DFT-HSE06 gives LiAlTe2 (space group R3m) a calculated energy gap of 1.1 eV.
DFT-r2SCAN predicts that Mn₃CAs (space group P4̄m2) has a V/N of 14 Å³ per atom.
DFT-PBE gives Ti3MoAl2 (space group P-3m1) a D_calc of 5.05 g/cm^3, a cohesive energy (E_coh) of 5.18 eV/atom and a DOS at the Fermi level of 0.52 per eV per atom.
DFT-HSE06 predicts that HgPdF₄ (space group I4/mcm) has a calculated energy gap of 2.2 eV.
DD-r2SCANH with spin-orbit coupling gives scheelite-type TlTcO₄ a calculated energy gap of 4.0 eV.
r2SCAN+U gives CdFeTeO₆ (space group P312) a V/N of 12 Å³ per atom.
HSE06, on the structure from HSE06, of the electrons alone gives T2-MgAl₂C₂ a n_HSE06 of 2.668 and a HSE06 birefringence of 0.174.
r2SCAN+U predicts that Na₂NiOsO₆ (space group P2₁/c) has a D_calc of 6.01 g/cm^3 and an E_compound − E_competing phases of 9 meV/atom.
DFT-r2SCAN predicts that Ga₄SiTe₄ (space group I4̄) has a formation energy of -0.4 eV/atom.
DFT-r2SCAN gives TiIrO₄ (space group Cmmm) a V/N of 11 Å³ per atom.
r2SCAN+D4 gives CPO₂NF₂ (space group I4̄) a net magnetization of 0.0 μ_B/atom.
DFT-HSE06 gives Hf3ZrO8 (space group P1) a V/N of 11 Å³ per atom.
DFT-PBE gives Rb₂Mn₃Te₄ (space group Ibam) a largest local moment of 4.05 μ_B, a magnetization of 0.00 T and an energy of the lowest non-ferromagnetic order relative to the ferromagnetic state of -339 meV per magnetic atom.
DFT-r2SCAN gives NaSc₂TaC₂ (space group P6₃/mmc) (no spin) a V/N of 17 Å³ per atom.
r2SCAN+U gives Cs₂NiO₃ (space group C2/c) a D_calc of 5.40 g/cm^3 and an E_compound − E_competing phases of 104 meV/atom.
DFT-r2SCAN gives LiMnF₃ (space group Pm3̄m) a largest local moment of 4.61 μ_B, a magnetization of 0.00 T and an energy of the lowest non-ferromagnetic order relative to the ferromagnetic state of -8 meV per magnetic atom.
DFT-HSE06 predicts that BeMoO₄ (space group P6₃) has a calculated energy gap of 5.5 eV.
DFT-HSE06 gives Ba₂BiNbO₆ (space group R3̄) a calculated minimum direct band gap of 3.19 eV, a D_calc of 7.14 g/cm^3 and an E_compound − E_competing phases of 38 meV/atom. Measurements on Ba2BiNbO6 (double perovskite, R-3) find a smallest direct gap of 3.24 eV (film, UV-vis transmission and reflection).
DFT-PBE gives TiHgB (space group Cmcm) a net magnetization of 0.0 μ_B/atom.
r2SCAN+rVV10 predicts that Rb₃Ag₃Sb₂ (space group R3̄m) has a D_calc of 5.21 g/cm^3, an E_compound − E_competing phases of -16 meV/atom and a cohesive energy (E_coh) of 2.59 eV/atom.
r2SCAN+rVV10 predicts that K2Te3 (space group Imma) has a net magnetization of 0.0 μ_B/atom.
DFT-HSE06 gives WTeSe (space group R3m) a calculated energy gap of 1.1 eV.
r2SCAN+rVV10 gives CaRu₄P₄ (space group Cmmm) a formation energy of -0.8 eV/atom.
DFT-r2SCAN gives YIn₂ (space group P6₃/mmc) a V/N of 25 Å³ per atom.
spin-polarised G0W0 from HSE06 (with PBE+U's spin-orbit coupling added) gives FeCrO₃ (space group R3̄) a conduction band edge spin splitting (HSE06+G0W0 with SOC) of 2.12 eV, a fundamental gap from one-shot GW on top of HSE06 including spin–orbit effects of 3.11 eV and an energy of the lowest unoccupied d state above the CBM (G0W0 on HSE06, with SOC) of 0.00 eV.
DFT-r2SCAN predicts that Ba₄NI₂Cl₃ (space group C2) has a D_calc of 4.03 g/cm^3, an E_compound − E_competing phases of 43 meV/atom and a cohesive energy (E_coh) of 4.08 eV/atom.
DFT-r2SCAN predicts that BaAg₂Ge₂ (space group P4/nmm) has a formation energy of -0.3 eV/atom.
r2SCAN+rVV10 gives PaCI (space group P4/nmm) a formation energy of -0.9 eV/atom.
DFT-r2SCAN gives Na2Ge3P3 (space group C2/m) a V/N of 23 Å³ per atom.
DFT-r2SCAN gives Ba3WO6 (space group R-3c) a V/N of 18 Å³ per atom.
DFT-HSE06 gives Si2O3(SO4) (space group C2221) a calculated minimum direct band gap of 7.50 eV, a D_calc of 2.24 g/cm^3 and an E_compound − E_competing phases of -15 meV/atom.
PBEsol+DMFT at 600 K with a fixed double counting predicts that LuFe₂Ge₂ (space group I4/mmm) (double counting: fixed, kelvin: 600) has a proportion of states on the magnetic ions at the poorer edge of the DMFT band gap, defined as 0 if the gap is absent or set by a broad band of 0.0 %.